DFT results

With r2SCAN, we obtain for LaFe2Si2 in I4/mmm a magnetization M of 0.00 μB per atom. Calculations on VNiSi in Pnma with r2SCAN yield a magnetization M of 0.00 μB per atom. Calculations on La8FePd2 in C2/m with r2SCAN yield a magnetization M of 0.00 μB per atom. Calculations on Rb2Cu3FeF12 in P1 with r²SCAN+U yield a magnetization M of 0.00 μB per atom. Calculations on Tl3Bi3PaTe8 in R-3m with r²SCAN+rVV10 yield a magnetization M of 0.00 μB per atom. With r²SCAN+rVV10, we obtain for BaSrMnSe3 in Pnma a magnetization M of 0.00 μB per atom. With r²SCAN+rVV10, we obtain for Li2Pb2NpO6 in P-3 a magnetization M of 0.09 μB per atom. Calculations on Fe2Ti3W(PO4)6 in P1 with r²SCAN+U yield a magnetization M of 0.11 μB per atom. Calculations on K2MnHf2Se6 in C2/m with r²SCAN+rVV10 yield a magnetization M of 0.00 μB per atom. With r2SCAN, we obtain for MnCoP6 in C2/m a magnetization M of 0.24 μB per atom. Calculations on NaCd2MnBr8 in P2/m with r²SCAN+U+rVV10 yield a magnetization M of 0.00 μB per atom. Calculations on RhRuNbO6 in P-31c with r2SCAN yield a magnetization M of 0.22 μB per atom. With r2SCAN, we obtain for Sr8InSn2 in C2/m a magnetization M of 0.06 μB per atom. With r2SCAN, we obtain for TiNbFe4 in P-3m1 a magnetization M of 1.33 μB per atom. With r²SCAN+U, we obtain for Li2PbCuF8 in Cmmm a magnetization M of 0.00 μB per atom. With r²SCAN+rVV10, we obtain for HgReF6 in P-1 a magnetization M of 0.12 μB per atom. With r2SCAN, we obtain for LaFeRuP2 in I-4m2 a magnetization M of 0.00 μB per atom. Calculations on SrNiZr2N4 in Cmcm with r2SCAN yield a magnetization M of 0.00 μB per atom. Calculations on NaCuZr2F11 in P-1 with r2SCAN yield a magnetization M of 0.07 μB per atom. With r²SCAN+rVV10, we obtain for Fr2Co3S4 in Ibam a magnetization M of 0.00 μB per atom. With r2SCAN, we obtain for Gd(SH)S in P21/m a magnetization M of 0.00 μB per atom. With r²SCAN+U+rVV10, we obtain for Cs3TlV2Cl9 in C2/m a magnetization M of 0.00 μB per atom. With r²SCAN+rVV10, we obtain for Rb3CrPu2Te6 in C2/m a magnetization M of 0.00 μB per atom. With r2SCAN, we obtain for triiron aluminide in Pm-3n a magnetization M of 1.82 μB per atom. As measured, Fe3Al (Fm-3m) has a saturation moment per atom of 1.3 μB. Calculations on NaBa2OsO6 in Fm-3m with r2SCAN yield a magnetization M of 0.10 μB per atom. In the lab, it shows a saturation moment per atom of 0.02 μB (magnetization). Calculations on Cs2Ag2MnBr6 in R-3m with r²SCAN+U+rVV10 yield a magnetization M of 0.00 μB per atom. Calculations on Ni6Ga2N in P4/mmm with r2SCAN yield a magnetization M of 0.03 μB per atom. Calculations on RbHgPuS3 in Cmcm with r²SCAN+rVV10 yield a magnetization M of 0.83 μB per atom. Calculations on LaCrReO6 in P-31c with r²SCAN+U yield a magnetization M of 0.00 μB per atom. With r2SCAN, we obtain for CeCuMgS3 in P2_1/m a magnetization M of 0.17 μB per atom. Calculations on La2Y2Sn2O in I4/mmm with r2SCAN yield a magnetization M of 0.25 μB per atom. With r2SCAN, we obtain for Sr2Fe2Si2C in C2/m a magnetization M of 0.00 μB per atom.